When P substituting for O (site 3 of 4) in La3AlO6 (Cmc21) (1 in 24) is calculated with evGW@r2SCAN, the computed max. energy gap near EF is 3.195 eV and the computed highest occupied to lowest unoccupied eigenvalue gap is 2.870 eV.

We ran DD-r2SCANH on Lu(Gd) in M'-type GdTaO4 (1 out of 4) and found that its computed max. energy gap near EF is 6.435 eV, its computed highest occupied to lowest unoccupied eigenvalue gap is 6.435 eV, its net magnetic moment of the simulation cell (spin only) is 21 μ_B and its maximum local spin moment is 6.951 μ_B.

When Au(Zn) (site 3 of 6) in Mg2Zn6S7Se (P3m1) (1 out of 18) is calculated with DFT (LDA), the computed max. energy gap near EF is 0.932 eV and the computed highest occupied to lowest unoccupied eigenvalue gap is 0.000 eV.

When Ba3InS4Cl (I4/mcm) is calculated with RS-DDH, the computed max. energy gap near EF is 4.296 eV and the computed highest occupied to lowest unoccupied eigenvalue gap is 4.296 eV.

When Bi(S) (next to 1 Ag, 2 Y and 1 Zr) in YAgZrS4 (Imma) (1 out of 16) is calculated with DD-PBE0, the computed max. energy gap near EF is 0.413 eV and the computed highest occupied to lowest unoccupied eigenvalue gap is 0.000 eV.

When a neutral Sn-on-Ti antisite in Sr3Ti2SnO9 (P-3m1) (30-atom cell) is calculated with DFT-HSE06, the computed max. energy gap near EF is 4.297 eV and the computed highest occupied to lowest unoccupied eigenvalue gap is 4.297 eV.

We ran DFT (LDA) on a neutral Fr vacancy in FrTl2Cl3 (I4/mmm) (30-atom cell) and found that its computed max. energy gap near EF is 2.975 eV and its computed highest occupied to lowest unoccupied eigenvalue gap is 0.000 eV.

When Sb substituting for P in Ag3PS4 (Pmn21) (1 in 4) is calculated with DFT-HSE06, the computed max. energy gap near EF is 1.881 eV and the computed highest occupied to lowest unoccupied eigenvalue gap is 1.881 eV. Measurements on undoped Ag3PS4 (Pmn21) find a band gap of 2.43 eV (powder, diffuse reflectance).

When pseudowollastonite-type SrSiO3 is calculated with DFT-HSE06, the computed max. energy gap near EF is 6.420 eV and the computed highest occupied to lowest unoccupied eigenvalue gap is 6.420 eV.

When Y(In) in rh-In2O3 (1 out of 12) is calculated with M05-2X, the computed max. energy gap near EF is 6.654 eV and the computed highest occupied to lowest unoccupied eigenvalue gap is 6.654 eV. Measurements on undoped In2O3 (corundum (α), R-3c) find an optical gap of 3.7 eV.

When FrRb2Br3 (P-3m1) is calculated with DFT-HSE06, the computed max. energy gap near EF is 5.194 eV and the computed highest occupied to lowest unoccupied eigenvalue gap is 5.194 eV.

We ran mBEEF on P(i) (q = 0) in InAl2N2P (Cm) (periodic cell with 36 atoms) and found that its computed max. energy gap near EF is 0.405 eV and its computed highest occupied to lowest unoccupied eigenvalue gap is 0.000 eV.

When Ga2AlN3 (P-4m2) is calculated with HISS, the computed max. energy gap near EF is 4.753 eV and the computed highest occupied to lowest unoccupied eigenvalue gap is 4.753 eV. In the lab, Ga2AlN3 (alloy, P63mc) shows a band gap of 4.09 eV (film, photoluminescence peak).

When Rb(i) (q = 0) in RbSnCl2I (P-1) (periodic cell with 30 atoms) is calculated with sX-LDA (remark: doubtful: a hybrid seldom loses a moment, so this one has probably kept a false state from its start), the computed max. energy gap near EF is 2.060 eV, the computed highest occupied to lowest unoccupied eigenvalue gap is 0.000 eV, the net magnetic moment of the simulation cell (spin only) is 0.000 μ_B and the maximum local spin moment is 0.000 μ_B.

We ran DFT-HSE06 on zinc-blende GaAs and found that its computed max. energy gap near EF is 1.531 eV and its computed highest occupied to lowest unoccupied eigenvalue gap is 1.531 eV. When it is measured, the band gap is 1.42 eV (cubic, direct).

We ran optPBE-vdW on Na2Li2RuO4 (C2/m) (remark: not the ground state; doubtful) and found that its computed max. energy gap near EF is 0.796 eV.

When Ga6NP5 (P3m1) is calculated with HISS, the computed max. energy gap near EF is 0.688 eV and the computed highest occupied to lowest unoccupied eigenvalue gap is 0.688 eV.

We ran HISS on MgHg3Te4 (Pmn2_1) and found that its computed max. energy gap near EF is 1.132 eV and its computed highest occupied to lowest unoccupied eigenvalue gap is 1.132 eV.

We ran DFT-HSE06 on Sn(Pb) in Na2PbI4 (Cmmm) (1 out of 4) and found that its computed max. energy gap near EF is 3.163 eV and its computed highest occupied to lowest unoccupied eigenvalue gap is 3.163 eV.

When Al24GeP15As4Sb4 (Cm) is calculated with MS1, the computed max. energy gap near EF is 0.993 eV and the computed highest occupied to lowest unoccupied eigenvalue gap is 0.000 eV.

When P(Se) in Zn3SSe2 (I-4m2) (1 out of 10) is calculated with DFT-HSE06, the computed max. energy gap near EF is 2.513 eV and the computed highest occupied to lowest unoccupied eigenvalue gap is 0.000 eV.

We ran MGGAC on Mg3ZnSn2O8 (Imm2) and found that its computed max. energy gap near EF is 3.464 eV and its computed highest occupied to lowest unoccupied eigenvalue gap is 3.464 eV.

We ran DFT-HSE06 on In(Pt) (next to 3 Se and 3 Te) in a sheet of Pt3Se4Te2 (1 out of 9) and found that its computed max. energy gap near EF is 1.143 eV and its computed highest occupied to lowest unoccupied eigenvalue gap is 0.000 eV.

We ran DFT-HSE06 on V(Cd) (q = 0) (site 4 of 5) in Cd5Zn2STe6 (P1) (periodic cell with 28 atoms) (remark: doubtful: the k-mesh, or the interpolation on it, may be too coarse) and found that its computed max. energy gap near EF is 1.532 eV.